Calculated properties

Crystal & Symmetry & System & Functional & Remark & Result & expt. \\
\hline
Pt3Cu2Ge & Cmmm & - & DFT-PBEsol & - & frequency of the lowest Γ-point optical mode (negative values denote imaginary frequencies) 41.18 1/cm & - \\
KAuSe & Cmcm & - & DFT (LDA) & - & electron effective mass m* 0.33 mₑ & - \\
SrGaN & P4/nmm & uniaxial strain ε = -1% along [100] & DFT (r2SCAN) & without LO-TO splitting & highest phonon wavenumber at q = 0 (without LO–TO splitting) 701 1/cm & - \\
ordered Na0.5Li0.5TaS2 & P-3m1 & - & DFT (LDA) & - & frequency of the lowest Γ-point optical mode (negative values denote imaginary frequencies) 46.88 1/cm & - \\
GeSnO4 & P2/c & - & PET-OMAD-S (machine-learned potential) & - & incompressibility 204 GPa & - \\
AgLi2PS4 & I-42m & - & hybrid DFT (HSE06) & - & calculated smallest direct gap 3.755 eV & - \\
Sc2AuAl & P4/mmm & - & hybrid DFT (HSE06) & without LO-TO splitting & highest phonon wavenumber at q = 0 (without LO–TO splitting) 265 1/cm & - \\
15R-ZnS & - & uniaxial [1-100] strain of -4.5%, laterally clamped & DSH & - & calculated band-gap energy 4.06 eV & unstrained ZnS (β (cubic)): band gap = 3.6 eV (direct) \\
PbSnSe2 & P4/mmm & - & PET-OMAD-S (machine-learned potential) & without LO-TO splitting & highest phonon wavenumber at q = 0 (without LO–TO splitting) 93 1/cm & - \\
B2AsSb & P-4m2 & shear strain of +1.5% between the [100] and [001] directions & GW (G0W0 from HSE06) & - & calculated band-gap energy 1.48 eV & - \\
LaRu2SiP & I4mm & - & mBEEF & - & formation energy -1.00 eV/atom & - \\
Ge7C9 & P3m1 & - & PET-OMat-S (machine-learned potential) & - & frequency of the lowest Γ-point optical mode (negative values denote imaginary frequencies) 53.31 1/cm & - \\
RePtMo2S8 & P-6m2 & - & DFT (LDA) & - & density of states N(E) averaged over approximately E_F ± 0.4 eV 0.487 states/eV per atom; largest local spin magnetic moment μ_spin 0.000 μ_B & - \\
ordered BeSn0.5Si0.5As2 & I-4 & +1.6% (110) biaxial strain & hybrid DFT (HSE06) & without LO-TO splitting & highest phonon wavenumber at q = 0 (without LO–TO splitting) 536 1/cm & - \\
Ag2HgGeS4 & I-42m & - & hybrid DFT (HSE06) & - & calculated band-gap energy 1.26 eV & - \\
Ti3PtSe8 & P-3m1 & - & r2SCAN+D3(BJ) & - & frequency of the lowest Γ-point optical mode (negative values denote imaginary frequencies) 18.99 1/cm & - \\
HfReSi & P-62m & in the unit cell of TaReSi & TPSS & - & density of states N(E) averaged over approximately E_F ± 0.2 eV 0.255 states/eV per atom & - \\
HfNb2N & P4/nmm & - & PET-MAD-S 1.6 (machine-learned potential) & - & incompressibility 162 GPa & - \\
HfTeH2 & R3m & - & hybrid DFT (HSE06) & - & calculated band-gap energy 0.80 eV & - \\
SrPtCu & P-6m2 & - & DFT (r2SCAN) & - & calculated band-gap energy 0.00 eV & - \\
V4Nb & R-3m & at 12 GPa & DFT-PBEsol & - & frequency of the lowest Γ-point optical mode (negative values denote imaginary frequencies) 177.0 1/cm & - \\
CaMn2Bi2 & I4/mmm & at 0.5 GPa & PBEsol+SOC & - & density of states N(E) averaged over approximately E_F ± 0.2 eV 0.257 states/eV per atom; largest local spin magnetic moment μ_spin 3.774 μ_B; maximum magnitude of the site-projected orbital moment 0.091 μ_B & CaMn2Bi2 (trigonal CaAl2Si2-type, P-3m1) at ambient pressure: ordered moment = 3.85 μB (for Mn, neutron diffraction) \\
W2P & I4/mcm & in the unit cell of W2B & DFT-PBEsol & without LO-TO splitting & highest phonon wavenumber at q = 0 (without LO–TO splitting) 521 1/cm & - \\
NbPdCu4 & F-43m & - & hybrid DFT (HSE06) & - & formation energy -0.06 eV/atom & - \\